C18H18Cl2F4N2Pd (P-1): theory against experiment

Volume
- calculated, r2SCAN+rVV10: 10.29 Å³/atom
- lab: 11.18 Å³/atom (291 K, diffraction)